Calculations on C7H12Cl6N6O6 [#5] with r²SCAN+D3(BJ) yield a volume of 11.7 Å³ per atom. Measurements on it find a volume of 12.30 Å³/atom (295 K, diffraction). With r²SCAN+rVV10, we obtain for Co4TiZrSc2 [#123] ((100) plane strained biaxially by +2.4%) (remark: doubtful) a density of states within about 0.2 eV of the Fermi level of 0.395 states/eV per atom, a spin polarisation near the Fermi level of 59.24 %, a largest spin moment on one atom of 1.320 μB, an energy relative to the unstrained cell of 13.06 meV/atom and a mean in-plane stress, positive in tension of 5.582 GPa. With PET-OMat-S (machine-learned potential), we obtain for SnPd2Sb [#38] a shear modulus (Hill average) of 23.20 GPa, a Young's modulus (Hill average) of 64.50 GPa, a highest zone-centre vibration of the computed cell of 149.0 cm⁻¹, a Poisson's ratio (Hill average) of 0.390, a longitudinal speed of sound in a polycrystal of 3.676 km/s and a transverse speed of sound in a polycrystal of 1.561 km/s. With r²SCAN, we obtain for MnCo2Al [Pm-3m] a net magnetic moment of 1.16 μB per atom. As measured, MnCo2Al (B2, Pm-3m) has a saturation moment per atom of 0.72 μB (film, 298 K, Brillouin light scattering). With LDA+SOC, we obtain for Ta2Mn3Al [P4/mmm] a density of states within about 0.2 eV of the Fermi level of 1.088 states/eV per atom, a largest spin moment on one atom of 0.687 μB and a largest orbital moment on one atom, in size of 0.046 μB. With HSE, we obtain for Hg3SnS4 [#215] ((001) plane strained biaxially by -1%) (remark: doubtful) a hole mass (harmonic mean over directions) of 0.934 m_e. With HSE06+BSE, we obtain for Al3Sr3Si2SbO14 [#150] ((0001) plane strained biaxially by -0.75%) a binding energy of the lowest direct exciton of 1.065 eV, an energy of the lowest bright exciton of 5.055 eV and a refractive index at 589 nm with excitons of 1.794. Calculations on Bi2MgO6 [#162] with RPA@r²SCAN yield a formation energy of -1.29 eV per atom. Calculations on Ni3PtFe4 [#12] with SevenNet-0 (machine-learned potential) yield a lowest optical phonon at the zone centre (negative if imaginary) of 79.66 cm⁻¹. With r²SCAN, we obtain for magnesium tetraboride [#62] ((001) plane strained biaxially by +2.4%) a volume of 9.1 Å³ per atom. In experiments on unstrained MgB4 (Pnma), the volume is 9.04 Å³/atom (diffraction). Calculations on cubic potassium hexabromotellurate (ε_[001] = -2%, uniaxial) with GGA-PBEsol yield a volume of 33.2 Å³ per atom. In the lab, unstrained K2TeBr6 (Fm-3m) shows a volume of 34.47 Å³/atom (diffraction). Calculations on Sn2As2Te5 [#164] with r²SCAN+rVV10 yield a lattice constant a of 4.234 Å, a lattice constant c of 17.24 Å, a density of 6.360 g/cm³, a mean distance to the nearest neighbour of 2.981 Å, a shortest distance from As to its first shell of neighbours of 2.853 Å and a longest distance from As to its first shell of neighbours of 3.045 Å.